How well do first-principles methods describe tetragonal ZrAl3?

C44: calculated: r2SCAN 91.1 GPa; PET-OMat-S (machine-learned potential) 76.98 GPa; EAM (force field) 8.99 GPa; PBE 83.09 GPa | measured: 87.2 GPa (295 K)
C33: calculated: PET-OMat-S (machine-learned potential) 186.8 GPa; EAM (force field) 66.67 GPa; r2SCAN 219 GPa; PBE 203.5 GPa | measured: 208.3 GPa (295 K)
C13: calculated: PET-OMat-S (machine-learned potential) 56 GPa; PBE 44.08 GPa; r2SCAN 47.7 GPa; EAM (force field) 62.14 GPa | measured: 49.1 GPa (295 K)
Volume: calculated: PBE 17.46 Å³/atom; PBE0 17.21 Å³/atom; PBEsol 17.07 Å³/atom; optB88-vdW 17.49 Å³/atom; HSE06 17.23 Å³/atom; PET-OMATPES (a learned potential that was trained on r²SCAN), at its own relaxed structure and not DFT's 17.19 Å³/atom; r2SCAN 17.2 Å³/atom; LDA 16.53 Å³/atom; vdW-DF3-opt2 17.26 Å³/atom; r²SCANh 17.17 Å³/atom; MACE-MPA-0 (machine-learned potential) 17.19 Å³/atom; PET-OMat-S (machine-learned potential) 17.45 Å³/atom; PET-OMAD-S (machine-learned potential) 17.05 Å³/atom; PET-MAD (a learned potential that was trained on r²SCAN), at its own relaxed structure and not DFT's 17.3 Å³/atom | measured: 17.26 Å³/atom (diffraction); 17.34 Å³/atom (diffraction); 17.28 Å³/atom (diffraction)
Lattice constant c: calculated: r²SCAN+D4 17.18 Å; r²SCAN+D3 17.13 Å; rev-vdW-DF2 17.28 Å; r2SCAN 17.22 Å; r²SCANh 17.2 Å; PBEsol 17.18 Å; optB86b-vdW 17.27 Å; PBE 17.33 Å; B3LYP 17.42 Å; r²SCAN+rVV10 17.2 Å; PBE+D3 17.09 Å; HSE06 17.23 Å; LDA 17.05 Å; PBE0 17.24 Å | measured: 17.284 Å (diffraction); 17.29 Å (ZrAl3 type (D0_23)); 17.286 Å (D0_23); 17.3 Å (D0_23)
Debye temperature: calculated: r2SCAN 595 K; PET-OMat-S (machine-learned potential) 545.9 K; PBE 573.4 K | measured: 575 K (from elastic constants, from measured room-temperature elastic constants)
C66: calculated: r2SCAN 110 GPa | measured: 102.2 GPa (295 K)
Density: calculated: r2SCAN 4.155 g/cm³; PBE 4.092 g/cm³; PBEsol 4.191 g/cm³ | measured: 4.1 g/cm³ (tetragonal)
C12: calculated: PET-OMat-S (machine-learned potential) 55.22 GPa; PBE 64.88 GPa; r2SCAN 69.6 GPa; EAM (force field) 77.22 GPa | measured: 70.5 GPa (295 K)
Formation energy: calculated: BEEF-vdW -0.493 eV/atom; SevenNet-l3i5 (machine-learned potential) -0.502 eV/atom; HSE06+D3 -0.581 eV/atom; PBE0 -0.582 eV/atom; PBE -0.495 eV/atom; r²SCAN-L -0.511 eV/atom; PBEsol -0.508 eV/atom; PET-MAD (a learned potential that was trained on r²SCAN), at its own relaxed structure and not DFT's -0.514 eV/atom; LAK -0.519 eV/atom; HSE06 -0.564 eV/atom; LDA -0.533 eV/atom; vdW-DF-cx -0.501 eV/atom; optB88-vdW -0.506 eV/atom; r2SCAN -0.525 eV/atom | measured: -206 kJ/mol, or -0.535 eV per atom (formation enthalpy, at 298 K, by solution calorimetry); -196 kJ/mol, or -0.5079 eV/atom (formation enthalpy, Knudsen effusion); -206.4 kJ/mol, or -0.5348 eV/atom (formation enthalpy, D023 tetragonal (tI16), 298 K, solution calorimetry in liquid Al)